Calculated properties

sillimanite (Al2SiO5) (Pnma), biaxial ε∥ = +0.8%, (100) plane by MACE-MPA-0 (machine-learned potential) → volume 10.8 Å³ per atom; vs experiment: unstrained Al2SiO5 (Pnma): volume = 10.35 Å³/atom (diffraction)
MoWAsP (Pmm2) by DFT-PBE → volume 15.5 Å³ per atom